We ran SevenNet-0+D3(BJ) (machine-learned potential) on tetragonal HfTi3O8 in P-4m2, #115 (-1% biaxial strain in the (100) plane) and found that its average volume per atom is 12.0 Å³ per atom.
When rhombohedral Ge5SiC2 in R3m, #160 (-2% biaxial strain in the (0001) plane) is calculated with PBEsol, the average volume per atom is 16.1 Å³ per atom.
When trigonal TiNbAlC in P-3m1, #164 is calculated with PBEsol, the average volume per atom is 14.1 Å³ per atom.
We ran CHGNet 0.3.0 (machine-learned potential) on tetragonal Fe2Co3Pt3 in P-4m2, #115 and found that its average volume per atom is 13.0 Å³ per atom.
We ran r²SCAN+rVV10 on trigonal InAl2As3 in P3m1, #156 and found that its average volume per atom is 21.2 Å³ per atom.
We ran r2SCAN on triclinic Na2H6SeSO10 in P1, #1 and found that its average volume per atom is 11.1 Å³ per atom.
When rhombohedral Al2Se2Te in R-3m, #166 is calculated with PBE+D3(BJ), the average volume per atom is 22.8 Å³ per atom.
We ran r2SCAN on cubic Sc3TiN4 in Pm-3m, #221 (+1% uniaxial strain along [111]) and found that its average volume per atom is 10.9 Å³ per atom.
When hcp elemental lithium in P6_3/mmc, #194 (-1% uniaxial strain along [11-20]) is calculated with r²SCAN+rVV10, the average volume per atom is 21.0 Å³ per atom. In the lab, unstrained Li (P63/mmc) shows a volume of 21.34 Å³/atom (78 K, diffraction).
We ran MACE-MPA-0 (machine-learned potential) on CuPt-ordered GaAlAs2 and found that its average volume per atom is 23.5 Å³ per atom.
We ran PET-MAD-S 1.6 (machine-learned potential) on hexagonal Ba2Ag2CS in P-6m2, #187 and found that its average volume per atom is 24.1 Å³ per atom.
We ran MACE-MPA-0 (machine-learned potential) on rhombohedral thallium bismuth diselenide in R-3m, #166 (at 6 GPa) and found that its average volume per atom is 27.2 Å³ per atom.
We ran SevenNet-l3i5 (machine-learned potential) on monoclinic LaLuF6 in P2/m, #10 and found that its average volume per atom is 15.9 Å³ per atom.
When hexagonal AgAl7 in P-6m2, #187 is calculated with PBEsol, the average volume per atom is 16.3 Å³ per atom.
When orthorhombic diniobium pentoxide in Pmmn, #59 is calculated with PBEsol, the average volume per atom is 13.9 Å³ per atom. Experiment gives Nb2O5 (C2/c) a volume of 11.91 Å³/atom (diffraction).
We ran PBEsol on trigonal In2AlN2Sb in P3m1, #156 and found that its average volume per atom is 17.9 Å³ per atom.